{"compound": "neodymium thulium oxide Nd3TmO6", "space_group": "R-3", "method": "r2SCAN", "V/N [Å³/atom]": 16.4}
{"compound": "barium polonide", "space_group": "Fm-3m", "method": "r2SCAN", "V/N [Å³/atom]": 46.7}
{"compound": "cesium technetium fluoride Cs2TcF6", "space_group": "P-3m1", "method": "r2SCAN", "V/N [Å³/atom]": 18.8, "experiment": "volume = 18.66 Å³/atom (200 K, diffraction)"}
{"compound": "lanthanum platinum iodide La4Pt2I3", "space_group": "P-3m1", "method": "HSE06+D3", "V/N [Å³/atom]": 32.2}
{"compound": "pyrochlore yttrium pyrogermanate", "space_group": "Fd-3m", "method": "r2SCAN", "V/N [Å³/atom]": 11.1, "experiment": "Y2Ge2O7 (P43212): volume = 13.01 Å³/atom (295 K, diffraction)"}
{"compound": "mercuric oxide", "space_group": "P6_3mc", "method": "r2SCAN", "V/N [Å³/atom]": 17.4, "experiment": "HgO (Imm2): volume = 16.13 Å³/atom (diffraction)"}
{"compound": "hexagonal gallium telluride", "method": "r2SCAN+rVV10", "V/N [Å³/atom]": 30.4, "experiment": "GaTe (C2/m): volume = 29.94 Å³/atom (diffraction)"}
{"compound": "intermetallic MgAg6In2", "space_group": "P4_2/mnm", "method": "r2SCAN", "V/N [Å³/atom]": 18.4}
{"compound": "lithium tantalum oxide Li4TaO5", "space_group": "C2/m", "method": "r2SCAN+rVV10", "V/N [Å³/atom]": 9.1}
{"compound": "strontium phosphide Sr5P8", "space_group": "C2/m", "method": "r2SCAN+rVV10", "V/N [Å³/atom]": 25.6}
{"compound": "Hf3C2N", "space_group": "Immm", "method": "r2SCAN", "V/N [Å³/atom]": 12.2}
{"compound": "intermetallic TaNi4Al3", "space_group": "P4/mmm", "method": "r2SCAN+rVV10", "V/N [Å³/atom]": 12.4}
{"compound": "calcium bismuth nitride Ca3BiN", "space_group": "P6_3/mmc", "method": "r2SCAN+rVV10", "V/N [Å³/atom]": 23.7, "experiment": "Ca3BiN (Pm-3m): volume = 23.36 Å³/atom (diffraction)"}
{"compound": "wurtzite gallium nitride", "space_group": "P6_3mc", "method": "PBEsol", "V/N [Å³/atom]": 11.4, "experiment": "volume = 11.52 Å³/atom (diffraction)"}
{"compound": "strontium magnesium tantalate", "space_group": "P-3m1", "method": "r2SCAN", "V/N [Å³/atom]": 12.8}
{"compound": "terbium", "space_group": "P6_3/mmc", "method": "optB86b-vdW", "V/N [Å³/atom]": 30.5, "experiment": "Tb (Im-3m): volume = 32.48 Å³/atom (diffraction)"}